Computed values

We ran DFT (r2SCAN) on orthorhombic GdSi in Pnma, orthorhombic and found that its net magnetization is 3.80 μB per atom. In experiments on it, the saturation moment per atom is 3.65 μB (single crystal, in a saturating field, 4.2 K, pulsed-field magnetization up to 40 T).
We ran r²SCAN+D3(BJ) on orthorhombic Br4ICl3 in Imm2, orthorhombic and found that its I–neighbour distance averaged over the 2 closest atoms is 2.582 Å.
When monoclinic ZrSiC2 in Cm, monoclinic is calculated with DFT (PBEsol), the V/N is 12.7 Å^3/atom.
We ran DFT (PBEsol) on Sb incorporated on the Ni sublattice in monoclinic HNiOCl in Cm, monoclinic (1 in 9) and found that its total magnetic moment per cell is 15 μ_B and its maximum atom-resolved spin moment is 1.490 μ_B.
When the (001) face of orthorhombic Ni4Al in Imma, orthorhombic (17.8 Å film) is calculated with hybrid DFT (HSE06) (remark: doubtful: the cells may be in different spin or electronic states, so their differences needn't come from the stated change), the vacuum work function is 3.88 eV.
We ran MACE-MPA-0 (machine-learned potential) on the (010) surface of CoAsS in Pca21 (5.5 Å film) and found that its γ_surf is 1.18 J/m^2.
We ran DFT (r2SCAN) on rhombohedral Sc2S3 in R-3, rhombohedral and found that its a-axis length is 6.430 Å and its c-axis lattice parameter is 18.27 Å.
When the (010) face of monoclinic NaTmS2O8 in P2_1/m, monoclinic (10.3 Å film) is calculated with HISS, the IP is 9.46 eV.
We ran DFT (r2SCAN) on the (010) surface of Sr2LuBiO6 in P21/c (11.9 Å film) and found that its calculated band gap is 1.24 eV.
We ran HSE03+SOC on Ti3WAl2C2 in P3m1 and found that its electronic density of states near the Fermi level (within about 0.4 eV) is 0.308 states/eV per atom.
We ran optB88-vdW on a (110)-oriented slab of CaMgAuIn (about 12 Å thick (on the ordered crystal's own axes), with Al for the outermost In) and found that its vacuum work function is 4.09 eV.
When Rb2GeClBr3 in Immm is calculated with optB88-vdW, the compression modulus is 22 GPa.
When Cd substituting for Ag in AgGa2Se4 in P-42m (1 in 4) is calculated with hybrid DFT (HSE06) (remark: doubtful: it includes the strain energy of another functional's geometry), the ΔE_sub is -1.53 eV.
We ran DFT (r2SCAN) on In incorporated on the Ga sublattice in trigonal Sr6RhGa2 in P31m, trigonal (1 in 6) and found that its ΔE_sub is -0.33 eV.
We ran DFT (r2SCAN) on the (100) face of monoclinic Pd5Sn in C2/m, monoclinic (4.1 Å film) and found that its vacuum work function is 4.57 eV.
We ran DFT (r2SCAN) on a neutral Cu antisite on the Ag site (next to 9 Ag and 3 Cu) in trigonal Ag8Cu in P-31m, trigonal (27-atom cell) (remark: doubtful) and found that its electronic density of states near the Fermi level (within about 0.4 eV) is 0.294 states/eV per atom.
When a neutral vanadium antisite on the Si site in trigonal Sr3VSi2O8 in P-3m1, trigonal (42-atom cell) is calculated with DFT (PBEsol), the total magnetic moment per cell is 10 μ_B and the maximum atom-resolved spin moment is 2.049 μ_B.
We ran DFT (PBEsol) on the (010) face of monoclinic CsZnAs in C2/m, monoclinic (6.3 Å film) and found that its EA is 2.81 eV.
When monoclinic TaWSiC3 in Cm, monoclinic is calculated with AM05, the calculated band gap is 0.00 eV.
We ran vdW-DF-cx on A15 Nb3Au and found that its electronic density of states near the Fermi level (within about 0.4 eV) is 1.165 states/eV per atom.
We ran MACE-MPA-0 (machine-learned potential) on CoAg3Zn4 in P4/mmm (remark: without LO-TO splitting) and found that its maximum zone-center phonon frequency (no LO-TO splitting) is 189 1/cm.
When monoclinic In5P2As3 in C2, monoclinic is calculated with DFT (r2SCAN), the a-axis length is 13.47 Å, the unit cell dimension b is 6.027 Å and the c-axis lattice parameter is 9.525 Å.
We ran r²SCAN+rVV10 on Pt incorporated on the Te sublattice (6-fold site) in rhombohedral Te4O9 in R-3, rhombohedral (1 in 8) and found that its a-axis length is 9.318 Å, its c-axis lattice parameter is 14.17 Å, its average distance from the impurity site to the 6 nearest atoms is 1.963 Å and its volumetric strain based on volume per atom is -1.689 %.
We ran AM05 on monoclinic HfSn7B4N4 in Cm, monoclinic (remark: doubtful: it includes the strain energy of another functional's geometry) and found that its mixing energy relative to Hf2BN and Sn2BN in the Cmcm structure is 4.628 meV atom⁻¹.
We ran DFT (r2SCAN) on orthorhombic CaMn2NP in Cmcm, orthorhombic and found that its net magnetization is 1.07 μB per atom.
We ran DFT (PBEsol) on In substituting for Sn (site 3 of 3) in Sn5Se6 in C2/m (5% In) and found that its electronic density of states near the Fermi level (within about 0.4 eV) is 0.397 states/eV per atom.
We ran DFT (r2SCAN) on Ta incorporated on the Lu sublattice in scheelite-type LuVO4 (1 in 4) and found that its total magnetic moment per cell is 2 μ_B and its maximum atom-resolved spin moment is 0.916 μ_B.
When Mo substituting for Sb in double perovskite Ba2YSbO6 in Fm-3m (1 in 4) is calculated with DFT (LDA), the total magnetic moment per cell is 1 μ_B and the maximum atom-resolved spin moment is 0.660 μ_B.
We ran TM on Mo incorporated on the Al sublattice in double perovskite Sr2AlNbO6 (1 in 4) and found that its total magnetic moment per cell is 3 μ_B and its maximum atom-resolved spin moment is 1.916 μ_B.
When H incorporated on the O sublattice in rutile GeO2 in P4_2/mnm, tetragonal (1 in 16) is calculated with optB86b-vdW (remark: doubtful: it includes the strain energy of another functional's geometry), the ΔE_sub is 4.85 eV.
We ran hybrid DFT (HSE06) on the (110) face of tetragonal IrCo2Ni2Al5 in P4mm, tetragonal (6.1 Å film) (remark: doubtful: it includes the strain energy of another functional's geometry) and found that its γ_surf is 1.99 J/m^2.
When the (100) face of monoclinic Sc6CN2 in C2/m, monoclinic (6.9 Å film) is calculated with DFT (PBEsol), the vacuum work function is 2.80 eV.